DFT results

formula, space group, system, theory, volume [Å³ per atom], lab value
D022 Al3Ti, -, -, PET-MAD-S 1.6 (machine-learned potential), 15.6, -
Al6Si5, R-3c, ε_biax = -1.6% in the (0001) plane, WC, 18.7, -
Ba2Cl2S, P-3m1, -, PET-OMat-S+D3(BJ) (machine-learned potential), 32.5, -
Zn4SSe3, P3m1, -1.5% biaxial strain in the (0001) plane, PBEsol, 21.1, -
Au2CuNb3Zn6, Cmmm, -2.4% [010] uniaxial strain, PBEsol, 14.9, -
HfPtSe2Te2, C2/m, -, r2SCAN+rVV10, 25.4, -
CaCo2PbSi, I4mm, -, PBEsol, 17.5, -
hcp Mg, P63/mmc, -3.6% uniaxial strain along [11-20], r2SCAN+D3(BJ), 21.5, unstrained Mg (P63/mmc): volume = 23.79 Å³/atom (diffraction)
AgF3Li2, Immm, -, r2SCAN+SOC, 10.8, -
Al2As3Ga2Sb, Pmm2, ε_biax = +1.5% in the (001) plane, PBEsol, 24.6, -
C2MoSi, R3m, -, PET-OMAD-S (machine-learned potential), 11.4, -
CdPt6Rh3Zn2, C2/m, -, PBEsol, 14.5, -
In4N3P, Pm, -, r2SCAN0, 17.4, -
monoclinic Cu2GeS3, Cc, -, HSE06, 18.6, -
O10Sr4Ti3, I4/mmm, ε_biax = -1% in the (001) plane, PET-OMAD-S (machine-learned potential), 12.3, -
SrScS2Cl, C2/m, -, r²SCAN, 26.4, -